## orthorhombic Ru4NiPdAl4 [Amm2]
BEEF-vdW results
computed band gap: 0.00 eV

## Rb2Te5 [C2/m]
PET-OMAD-S (machine-learned potential) results
atomic volume: 37.4 Å3/atom

## In2SMoO8 [Cmmm]
DFT-r2SCAN results
remark: without LO-TO splitting
ω_max(Γ): 832 cm-1

## orthorhombic BaCaAg4Si4 [Cmmm]
DFT-HSE06 results
density of states N(E) averaged over approximately EF ± 0.2 eV: 0.254 states/eV per atom
modulus of rigidity (Hill average): 42.89 GPa
Hill Young's modulus EH: 107.4 GPa
Poisson's ratio (Voigt–Reuss–Hill average): 0.252
longitudinal wave velocity of the polycrystalline aggregate: 4.717 km s⁻¹
speed of sound (shear waves, polycrystal): 2.716 km s⁻¹

## FeHfSb2 [P-3m1]
PBEsol+DMFT results
max. long-lived d moment (PM state): 0.345 μ_B
maximum instantaneous local moment of a d shell: 1.688 μ_B
quasiparticle mass enhancement 1/Z: 1.344

## tetragonal CaCu2SiSe4 [I-42m]
PBEsol+U+D4 results
remark: doubtful
electron effective mass: 0.17 mₑ

## monoclinic AgZrPO5 [C2/c]
DFT-HSE06 results
computed band gap: 4.70 eV

## trigonal SnPtS4 [P-3m1], [1-100] axis strained by +4.5%, remaining dimensions unchanged
r²SCAN+D3(BJ) results
computed direct band gap: 1.520 eV

## Y2In2AlN5 [R-3m]
DFT-PBEsol results
B0: 183 GPa

## cubic W3Ru [Fm-3m]
DFT-PBEsol results
atomic volume: 15.2 Å3/atom

## monoclinic Ag2Ga2GeO6 [C2/m]
HISS results
wavenumber of the lowest-lying optical phonon at the Brillouin zone centre (negative if imaginary): 64.60 cm-1

## orthorhombic Na2HgSiS2Se2 [Fmm2]
DFT-r2SCAN results
remark: doubtful
harmonic mean of the directional hole effective masses: 1.043 mₑ

## tetragonal Mo2Ag2Cu [I4mm], [001] axis strained by +2.4%, remaining dimensions unchanged
EAM (force field) results
remark: doubtful: it relaxed to a cell whose proportions differ from the given one's by over 8%
wavenumber of the lowest-lying optical phonon at the Brillouin zone centre (negative if imaginary): 65.71 cm-1

## B3 aluminium antimonide
PET-MAD-S 1.6 (machine-learned potential) results
atomic volume: 29.6 Å3/atom
experiment: volume 28.86 Å³/atom (diffraction)

## rhombohedral AuIrS2 [R-3m]
DFT-r2SCAN results
ΔHf: -0.46 eV atom⁻¹

## triclinic SrCaI2Br2 [P-1]
SCAN results
remark: doubtful: it includes the strain energy of another functional's geometry
ΔHf: -2.22 eV atom⁻¹